DFT results

Al$_3$Ni$_3$Co$_2$ (space group P4/mmm) by DFT (PBEsol) -> volume 11.2 Å³ per atom
6H-SiC (space group P63mc), started as P63mc by DFT (r2SCAN) -> volume 10.3 Å³ per atom [experiment: volume = 10.36 Å³/atom (6-layer polytype, diffraction)]